Computed values

LDA predicts that β-SnS (Cmcm) has a median energy of the optical transitions of 2.406 eV.

HSE06 gives orthorhombic BiIn$_{4}$Ag$_{2}$SbTe$_{4}$ (C222, no. 21) a volume of 35 Å³/atom.

optB88-vdW gives orthorhombic sulphur (Cmme, no. 67) a volume of 25 Å³/atom. In the lab, S (Fddd) shows a volume of 25.32 Å³/atom (diffraction).

r2SCAN predicts that monoclinic Sn$_{2}$CdNa$_{6}$ (C2/m, no. 12) ((100) in-plane biaxial strain of -2%) has a longest distance from Na to its first shell of neighbours of 3.955 Å and a strain normal to the (100) plane of 1.104 %.

r2SCAN predicts that tetragonal MnLi$_{2}$SiSe$_{4}$ (I-4, no. 82) (remark: doubtful) has a mean electron effective mass of 2.37 m_e.

LDA+SOC predicts that orthorhombic Co$_{6}$Hf$_{3}$B$_{3}$Si$_{2}$Ge (Fmm2, no. 42) ((001) plane strained biaxially by -2.25%, remaining dimensions unchanged) has a density of states within about 0.4 eV of the Fermi level of 0.495 states/eV per atom, an energy relative to the unstrained cell of 21.18 meV/atom and a mean in-plane stress, positive in tension of -14.24 GPa.

HSE06 gives tetragonal Rh$_{3}$W (I4/mmm, no. 139) a density of states within about 0.2 eV of the Fermi level of 0.435 states/eV per atom, a shear modulus (Hill average) of 172.2 GPa, a Young's modulus (Hill average) of 438.9 GPa, an energy relative to the P63/mmc structure of 30.15 meV/atom, a Poisson's ratio (Hill average) of 0.275 and a longitudinal speed of sound in a polycrystal of 6.134 km/s.

vdW-DF-cx gives trigonal InNi$_{2}$AgSb (P3m1, no. 156) a volume of 17 Å³/atom.

PBEsol gives cubic PdRhMo$_{6}$ (Pm-3, no. 200) a formation energy of 0.0 eV/atom.

r2SCAN predicts that orthorhombic MoVB$_{2}$ (Amm2, no. 38) has a volume of 10 Å³/atom.

LDA gives tetragonal Mo$_{8}$V (I4/mmm, no. 139) a density of states within about 0.2 eV of the Fermi level of 0.552 states/eV per atom.

PBEsol gives tetragonal PbHgCuAgS$_{4}$ (I-4, no. 82) a volume of 23 Å³/atom.

r2SCAN+SOC predicts that orthorhombic CdZn$_{4}$Hf$_{6}$Si (Cmmm, no. 65) has a density of states within about 0.4 eV of the Fermi level of 0.675 states/eV per atom.

SevenNet-l3i5+D3(BJ) (machine-learned potential) gives orthorhombic C$_{4}$H$_{12}$Si (Pnma, no. 62) a volume of 9 Å³/atom.

LAK predicts that tetragonal GaIn$_{4}$As$_{5}$ (I-4, no. 82) has a computed band gap of 0.7 eV. Experimentally, In0.8Ga0.2As (alloy, zinc blende, F-43m) has a band gap of 0.51 eV (film, 300 K, photoluminescence).

MACE-MPA-0+D3(BJ) (machine-learned potential) predicts that CsNaI2O6 (Pm) has a volume of 19 Å³/atom.